DFT results

With MACE-MPA-0 (machine-learned potential), we obtain for Fe₃Hf₂Ru₃Si₃Zr (Imm2, no. 44) a volume of 14.0 Å³/atom.

With vdW-DF2, we obtain for AuAlSe2 (P42/m) a volume of 32.9 Å³/atom.

With rVV10, we obtain for LiSe8 (P-1) a volume of 26.6 Å³/atom.

With mBEEF, we obtain for In₃Mg (Pm3̄m, no. 221) a volume of 24.2 Å³/atom.

With r2SCAN meta-GGA, we obtain for Cd₄S₅Te₂Zn₃ (R3m, no. 160) a volume of 25.3 Å³/atom.

Calculations on Mg2Hg2S3Se (P3m1) with r2SCAN meta-GGA yield a volume of 25.2 Å³/atom.

Calculations on L12 PtPd3 (Pm-3m) with DFT-LDA yield a volume of 14.3 Å³/atom.

Calculations on Sb3Se2 (R-3m) with SevenNet-l3i5 (machine-learned potential) yield a volume of 28.8 Å³/atom.

In experiments on unstrained Mg3BN3 (P63/mmc), the volume is 12.46 Å³/atom (diffraction). Calculations on Mg3BN3 (P4/mmm) (+3% biaxial strain in the (001) plane) with MACE-MPA-0 (machine-learned potential) yield a volume of 11.4 Å³/atom.

Calculations on F₆Tl₂V (Fm3̄m, no. 225) (uniaxial strain ∥ [111]: +0.8%) with MACE-MPA-0 (machine-learned potential) yield a volume of 19.2 Å³/atom.

With LAK, we obtain for NNi₃Sn (Pm3̄m, no. 221) ((111) biaxial strain, ε = -1.5%) a volume of 12.1 Å³/atom.

In the lab, unstrained CdTe (F-43m) shows a volume of 34.01 Å³/atom (diffraction). With Stillinger-Weber (force field), we obtain for cadmium telluride (CdTe) (uniaxial strain ∥ [110]: +3%) a volume of 34.4 Å³/atom.

With r2SCAN meta-GGA, we obtain for Ba₂Mg₂OP₂ (I4/mmm, no. 139) a volume of 22.4 Å³/atom.

With r²SCAN+D3(BJ)-ATM, we obtain for Cu₂S₄SiSr (I4̄2m, no. 121) ((001) biaxial strain, ε = +1.2%) a volume of 19.5 Å³/atom.

In experiments on unstrained Co3Ta (Pm-3m), the volume is 12.36 Å³/atom (diffraction). With r2SCAN meta-GGA, we obtain for γ′-Co₃Ta ((111) biaxial strain, ε = +1.6%) a volume of 11.9 Å³/atom.

Calculations on MoRu₂ (P6̄m2, no. 187) with r2SCAN meta-GGA yield a volume of 14.2 Å³/atom.